According to PET-MAD-S 1.6 (machine-learned potential), In2GaAl3P6 in C222, no. 21 (remark: without LO-TO splitting) has a maximum zone-center phonon frequency (no LO-TO splitting) of 427 cm-1.
At the r²SCAN+D3(BJ) level, RbAlTe2 in C2/c, no. 15 (constrained to the CsAlTe2 lattice) (remark: without LO-TO splitting) shows a maximum zone-center phonon frequency (no LO-TO splitting) of 357 cm-1.
At the PET-MAD-S 1.6 (machine-learned potential) level, TaAl in Cmcm, no. 63 (remark: without LO-TO splitting) shows a maximum zone-center phonon frequency (no LO-TO splitting) of 417 cm-1.
According to DFT-r2SCAN, L12 FePt3 in Pm-3m (-1.5% uniaxial strain along [110]) (remark: not the ground state; without LO-TO splitting) has a maximum zone-center phonon frequency (no LO-TO splitting) of 196 cm-1.
At the DFT-r2SCAN level, ordered ZnS0.4Se0.6 in Imm2, no. 44 (uniaxially strained by -1.2% along [010]) (remark: without LO-TO splitting) shows a maximum zone-center phonon frequency (no LO-TO splitting) of 330 cm-1.
At the DFT-r2SCAN level, Mn2VO4 in C2/m, no. 12 (constrained to the Zn2VO4 lattice) (remark: doubtful: this method may have relaxed the cell to another structure than the given one; without LO-TO splitting) shows a maximum zone-center phonon frequency (no LO-TO splitting) of 631 cm-1.
According to DFT-PBEsol, HfSiC2 in Pmc2_1, no. 26 ((001) plane strained biaxially by -1.2%) (remark: without LO-TO splitting) has a maximum zone-center phonon frequency (no LO-TO splitting) of 861 cm-1.
At the r²SCAN+D3(BJ) level, ZrSSe in P2_1/m, no. 11 ((100) plane strained biaxially by +1.5%) (remark: without LO-TO splitting) shows a maximum zone-center phonon frequency (no LO-TO splitting) of 309 cm-1.
According to MACE-MPA-0 (machine-learned potential), Ag2AuIn in P4/mmm (on the lattice of Pd2AuIn) (remark: without LO-TO splitting) has a maximum zone-center phonon frequency (no LO-TO splitting) of 185 cm-1.
At the r²SCAN+D3(BJ)-ATM level, YAgO2 in C2/m, no. 12 (remark: without LO-TO splitting) shows a maximum zone-center phonon frequency (no LO-TO splitting) of 615 cm-1.
According to DFT-r2SCAN, Sc2TiAl in Fm-3m, no. 225 (remark: doubtful; without LO-TO splitting) has a maximum zone-center phonon frequency (no LO-TO splitting) of 271 cm-1.
At the MACE-MPA-0+D3(BJ) (machine-learned potential) level, ZnSeF in C2, no. 5 (remark: without LO-TO splitting) shows a maximum zone-center phonon frequency (no LO-TO splitting) of 430 cm-1.
According to DFT-PBEsol, WMoGeSi3 in Cm, no. 8 (remark: without LO-TO splitting) has a maximum zone-center phonon frequency (no LO-TO splitting) of 420 cm-1.
At the HSE12s level, SrCO3 in R3m (+2% uniaxial strain along [1-100]) (remark: without LO-TO splitting) shows a maximum zone-center phonon frequency (no LO-TO splitting) of 1526 cm-1. Experiment gives unstrained SrCO3 (Pnma) a highest zone-centre phonon of 1546 cm⁻¹ (298 K, Raman spectroscopy).
According to DFT (LDA), ordered InP0.5Sb0.5 in R3m, no. 160 (remark: without LO-TO splitting) has a maximum zone-center phonon frequency (no LO-TO splitting) of 305 cm-1.
According to r²SCAN+D4, Sr2SiO4 (strontium orthosilicate) in Fddd, no. 70 (remark: without LO-TO splitting) has a maximum zone-center phonon frequency (no LO-TO splitting) of 907 cm-1.
At the DFT-PBEsol level, rocksalt gallium nitride (uniaxially strained by +1% along [001]) (remark: without LO-TO splitting) shows a maximum zone-center phonon frequency (no LO-TO splitting) of 259 cm-1. Experimentally, unstrained GaN (F-43m) has a highest zone-centre phonon of 552 cm⁻¹.
According to DFT-PBEsol, InB4NP4 in R3m (on the lattice of InB4NAs4) (remark: without LO-TO splitting) has a maximum zone-center phonon frequency (no LO-TO splitting) of 875 cm-1.
According to DFT-PBEsol, Cu2ZnSnSeTe3 in Cm, no. 8 (remark: without LO-TO splitting) has a maximum zone-center phonon frequency (no LO-TO splitting) of 204 cm-1.
According to HISS, PtPdSi4 in P4/mmm (at 15 GPa) (remark: without LO-TO splitting) has a maximum zone-center phonon frequency (no LO-TO splitting) of 486 cm-1.
At the DFT-PBEsol level, L12 Ni3Ge (remark: without LO-TO splitting) shows a maximum zone-center phonon frequency (no LO-TO splitting) of 297 cm-1.
According to DFT-PBEsol, MgV2O6 (magnesium metavanadate) in C2/m, no. 12 (remark: without LO-TO splitting) has a maximum zone-center phonon frequency (no LO-TO splitting) of 1009 cm-1. In experiments on it, the highest zone-centre phonon is 922 cm⁻¹ (monoclinic brannerite-type, powder, 300 K, Raman).
At the DFT-r2SCAN level, SrGdZn2Ga2 in P-3m1, no. 164 (remark: without LO-TO splitting) shows a maximum zone-center phonon frequency (no LO-TO splitting) of 203 cm-1.
According to DFT-r2SCAN, In2B3P4As in R3m, no. 160 (remark: without LO-TO splitting) has a maximum zone-center phonon frequency (no LO-TO splitting) of 748 cm-1.